crystal & symmetry & system & theory & remark & result & observed \\
\hline
Ba$_{3}$NaNbO$_{6}$ & R$\bar{3}$c, No. 167 & - & r²SCAN & - & position of the hole polaron level relative to the valence band edge 1.91 eV; self-trapping energy of the hole polaron 0.695 eV & - \\
Bi3InO6 & Cmc21 & (110) surface & r²SCAN & - & E$_{surf}$ 0.34 J m⁻² & - \\
Fe2Co5 & C2/m & - & r²SCAN & - & highest magnetic moment on any atom 3.00 μ_B; saturation magnetic polarisation J$_{s}$ 2.26 T; spin polarization ratio at the Fermi energy (absolute value) 62 %; magnetic energy difference ΔE = E$_{other}$ − E$_{FM}$ (lowest-energy other order) 165 meV per magnetic atom & - \\
wurtzite-stannite Cu2CdGeS4 & Pmn21 & - & DD-RSH-CAM & - & calculated E$_{g}$ (DD-RSH-CAM) 2.26 eV & band gap = 2.05 eV (orthorhombic wurtzite-like, quoted from earlier experiment) \\
HgP2 & P43212 & - & r²SCAN & - & enthalpy of formation -0.01 eV/atom & - \\
Ba$_{3}$BiN & P6$_{3}$/mmc, No. 194 & neutral nitrogen monovacancy, at the N-rich extreme & r²SCAN & - & formation enthalpy 2.83 eV & - \\
AlAs$_{3}$Ca$_{3}$ & Pnma, No. 62 & - & HSE & - & calculated bandgap 1.32 eV & - \\
Ca$_{2}$HfO$_{4}$ & Pbam, No. 55 & - & r²SCAN+rVV10 & - & V/N 13.0 Å3/atom & - \\
(1 1 2) β-Si$_{2}$Sr surface & - & - & r²SCAN & - & work function φ 3.58 eV & - \\
Ge$_{16}$MnO$_{56}$Y$_{15}$ & Cm, No. 8 & - & r²SCAN & the magnetic order is undecided & highest magnetic moment on any atom 3.24 μ_B; saturation magnetic polarisation J$_{s}$ 0.05 T & - \\
La$_{3}$Mg$_{4}$Sn$_{4}$ & Immm, No. 71 & - & r²SCAN & - & volumetric mass density 5.38 g/cm^3; formation energy with respect to competing phases 37 meV atom⁻¹; cohesive energy 3.51 eV/atom; density of states at the Fermi level 0.40 per eV per atom & - \\
ordered Zr$_{0.25}$Ti$_{0.75}$O$_{2}$ & Cmmm, No. 65 & - & r²SCAN+U & - & calculated direct band gap 2.60 eV; calculated E$_{g}$^SOC 2.48 eV & - \\
In3AsSe6 & Pm & - & r²SCAN & - & enthalpy of formation -0.51 eV/atom & - \\
Al$_{2}$Ga$_{2}$Sr & I4/mmm, No. 139 & - & r²SCAN & - & total magnetic moment per atom 0.00 μ_B/atom & - \\
(1 0 $\bar{1}$) S$_{2}$Sc$_{2}$Se surface & C2/m, No. 12 & - & r²SCAN & - & E$_{surf}$ 0.54 J m⁻² & - \\
(3 1 0) HfN$_{4}$Ti$_{4}$ surface & I4/m, No. 87 & - & the study of adsorption in HSE06+D4 (starting from r²SCAN's structures) & - & HSE06+D4 adsorption energy of hydrogen -0.815 eV & - \\
CdMgO$_{6}$Ti$_{2}$ & R3, No. 146 & - & r²SCAN & - & modulus of rigidity (G) 75 GPa; Young's modulus 195 GPa & - \\
Al$_{7}$Fe$_{5}$Y & Imm2, No. 44 & - & r²SCAN & - & total magnetic moment per atom 0.81 μ_B/atom & Al7Fe5Y (I4/mmm): saturation moment per atom = 0.446 μB (iron magnetization per formula unit) \\
CaY2Te4 & P2/m & - & r²SCAN+rVV10 & - & V/N 34.3 Å3/atom & - \\
BrSeY & Pmmn, No. 59 & - & r²SCAN+U ΔSCF, scaled to measurement & - & estimated E$_{abs}$ (Ce³⁺, lowest 4f→5d) 3.01 eV & - \\
Sc$_{2}$Te$_{3}$ & R$\bar{3}$m, No. 166 & - & r²SCAN+rVV10 & - & total magnetic moment per atom 0.00 μ_B/atom & - \\
cubic H$_{2}$Lu & - & - & r²SCAN & - & total magnetic moment per atom 0.00 μ_B/atom & - \\
Cu3Au-type Ir$_{3}$Pa & - & - & r²SCAN & - & total magnetic moment per atom 0.00 μ_B/atom & - \\
(11$\bar{2}$0) DyMgPd surface & P$\bar{6}$2m, No. 189 & slab: large & BEEF-vdW, on RPBE's structures & - & C adsorption energy (BEEF-vdW) 1.76 eV; O adsorption energy (BEEF-vdW) -3.49 eV; carbon adsorption energy minus oxygen adsorption energy with the BEEF-vdW functional 5.252 eV & - \\
MgCdO2 & R-3m & (10-14) surface & r²SCAN & - & ionization potential 5.13 eV & - \\
CaHg2Bi & I4/mmm & - & r²SCAN+rVV10 & - & modulus of rigidity (G) 13 GPa; Young's modulus 36 GPa & - \\
(1 0 0) DyNd$_{6}$Se$_{8}$ surface & Fm$\bar{3}$m, No. 225 & - & RPBE & - & RPBE ΔE$_{ads}$(*H) 0.22 eV & - \\
AsSbSe$_{3}$ & P2$_{1}$/c, No. 14 & - & HSE & - & calculated bandgap 2.02 eV & - \\
HfSe$_{4}$Ta & C2/m, No. 12 & - & r²SCAN+D4 & - & modulus of rigidity (G) 25 GPa; Young's modulus 61 GPa & - \\
Ti8H & P-3m1 & - & r²SCAN & - & modulus of rigidity (G) 31 GPa; Young's modulus 85 GPa & - \\
Mn$_{4}$O$_{8}$Sr & P2$_{1}$/c, No. 14 & - & r²SCAN & - & modulus of rigidity (G) 59 GPa; Young's modulus 146 GPa & - \\
BaCa$_{26}$O$_{54}$ & I4/mmm, No. 139 & - & r²SCAN & - & volumetric mass density 3.44 g/cm^3; formation energy with respect to competing phases 88 meV atom⁻¹; cohesive energy 4.66 eV/atom & - \\